First-principles data

Pt<sub>3</sub>S<sub>3</sub>TeSe<sub>2</sub> in Cm, #8, +0.8% (001) biaxial strain
functional: DFT (PBEsol)
a-axis lattice constant: 11.97 Å
unit-cell parameter b: 3.732 Å
cell parameter along the c axis: 8.346 Å
density ρ: 8.704 g/cm3
average nearest-neighbor distance ⟨d<sub>NN</sub>⟩: 2.436 Å
shortest S nearest-neighbour distance: 2.349 Å

Li3VO4 in I-43m
functional: GW (G₀W₀@r²SCAN)
calculated E<sub>gap</sub>: 4.71 eV
experiment: Li3VO4 (Pmn21): optical gap 3.87 eV (single crystal, UV-visible transmission edge)

FeCo<sub>3</sub> in P4/mmm, #123, in the unit cell of FeRu<sub>3</sub>
functional: r2SCAN meta-GGA
electronic density of states near the Fermi level (within about 0.4 eV): 1.046 states/eV per atom
spin polarization P close to the Fermi level: -36.42 %
maximum local spin moment: 3.144 μB

Ir<sub>4</sub>Zn<sub>3</sub>Si in I4/mmm, #139
functional: r²SCAN+SOC
average volume per atom: 13.3 Å3/atom